| formula | symmetry | system | method | remark | net magnetization [μ_B/atom] | measured |
|---|---|---|---|---|---|---|
| ClKPTi | R3m, No. 160 | - | DFT (LDA) | - | 0.24 | - |
| O₆Pb₃PdV | R3̄c, No. 167 | - | DFT (r2SCAN) | - | 0.10 | - |
| Cr₂MoO₉ | Cmmm, No. 65 | constrained to the W₂MoO₉ lattice | DFT (PBEsol) | - | 0.03 | - |
| BiVSe4 | P-6m2 | +1.5% shear strain between [11-20] and [0001] | PBE+D3(BJ) | - | 0.17 | - |
| CoFeNiPt | Pmmm, No. 47 | - | DFT (PBE) | - | 1.41 | Fe0.25Co0.25Ni0.25Pt0.25 (alloy, Fm-3m): saturation moment per atom 1.464 μB (magnetization isotherm at 50 K) |
| cubic calcium ruthenium trioxide | Pm3̄m, No. 221 | - | hybrid DFT (HSE06) | - | 0.40 | - |
| spinel copper(II) aluminate | - | constrained to the CuGa₂O₄ lattice | hybrid DFT (HSE06) | - | 0.14 | - |
| Bi₂FeO₆Ru | C2/m, No. 12 | at p = 3 GPa | DFT (PBEsol) | - | 0.43 | - |
| Ni₂Pd | P3̄m1, No. 164 | - | DFT (PBEsol) | doubtful: the run may have ended in a false, metastable or unconverged electronic or spin state | 0.00 | - |
| B₃CFe | P2₁/c, No. 14 | - | DFT (PBE) | - | 0.00 | - |
| BaO₆Ru₂Sr | Fm3̄m, No. 225 | (111) plane strained biaxially by -1.5%, remaining dimensions unchanged | DFT (PBEsol) | - | 0.27 | - |
| AgCoCuSn | F4̄3m, No. 216 | constrained to the AgCuAuSn lattice | DFT (PBEsol) | - | 0.30 | - |
| Al₂MnTe₄ | I4̄2m, No. 121 | under +3.6% shear between [001] and [100] | DFT (PBEsol) | - | 0.00 | - |
| F₈MnNa₂Ti | I4̄, No. 82 | - | DFT (r2SCAN) | - | 0.42 | - |
| BrMnS₂Sb | C2/m, No. 12 | FM | DFT (r2SCAN) | - | 1.00 | - |
| F₇Li₂NiV | Imma, No. 74 | - | PBE+U | - | 0.00 | - |